First-principles data

| crystal | symmetry | system | measured | method | result |
|---|---|---|---|---|---|
| InAl₃ | #139 | (100) surface, film 4.2 angstroms in thickness | - | DFT-LDA | density of states within about 0.2 eV of the Fermi energy 0.606 states/eV per atom |
| fcc NiH | - | - | a = 3.732 Å (powder, 100 K, X-ray diffraction) | DFT (PBEsol) | lattice constant a 3.671 Å |